Computed values

1. triclinic LaTeO3F [P-1, No. 2], uniaxial strain ∥ [100]: +1%, transverse dimensions constant: DFT (r2SCAN) mean distance to the nearest neighbour 2.031 Å, shortest distance from Te to its first shell of neighbours 1.846 Å, longest distance from Te to its first shell of neighbours 1.883 Å
2. rhombohedral VRuCoSi3 [R3m, No. 160], -2% (0001) biaxial strain: DFT (r2SCAN) strain normal to the (0001) plane 1.688 %
3. Nb2GaC MAX phase [P63/mmc], -1.2% biaxial strain in the (11-20) plane: DFT (PBEsol) theoretical band gap 0.00 eV
4. MoCrN [P4/nmm], on the lattice of NbCrN: LDA (VWN) theoretical band gap 0.00 eV
5. orthorhombic ScIn2Ga2N5 [Imm2, No. 44]: r2SCAN+D3(BJ)-ATM+SOC (remark: doubtful: it includes the strain energy of another functional's geometry) formation energy -0.64 eV per atom
6. tetragonal InPS4 [I-4, No. 82]: PBEsol on HSE06 bands+SOC electron mobility at 300 K (mean over directions) 58.76 cm²/(V s), electron mobility at 300 K (in the basal plane) 63.82 cm²/(V s), electron mobility at 300 K (along c) 48.65 cm²/(V s), electron mobility at 300 K (along the stress) 48.65 cm²/(V s), electron mobility at 300 K (across the stress, on average) 63.82 cm²/(V s), hole mobility at 300 K (mean over directions) 19.44 cm²/(V s)
7. rhombohedral SiP [R3m, No. 160], at 1 gigapascals: HSE12s theoretical band gap 0.53 eV [observed: SiP (Cmc21) at ambient pressure: band gap = 1.71 eV]
8. TiMo7 [P4/mmm], -3% biaxial strain in the (001) plane: hybrid DFT (HSE06) energy relative to the unstrained cell 48.44 meV/atom, mean in-plane stress, positive in tension -17.66 GPa